beta-silver gallium oxide
functional: DFT-HSE06
theoretical energy gap: 1.9 eV
observed: band gap 2.19 eV (powder)

NaLa5S8 in I-4, no. 82, face: (0 0 1)
functional: r2SCAN+rVV10, with faces that PET-OMat relaxed and DFT didn't
formation energy of a 5 nm nanoparticle (slabs relaxed with an MLIP only): -2.332 eV/atom

MgMo5Zn4Al10 in I4/m, no. 87, (211) facet
functional: DFT-r2SCAN
surface energy: 2.1 J m⁻²

KZr2Se4 in P21/m, no. 11
functional: r2SCAN+rVV10
ΔHf: -1.6 eV/atom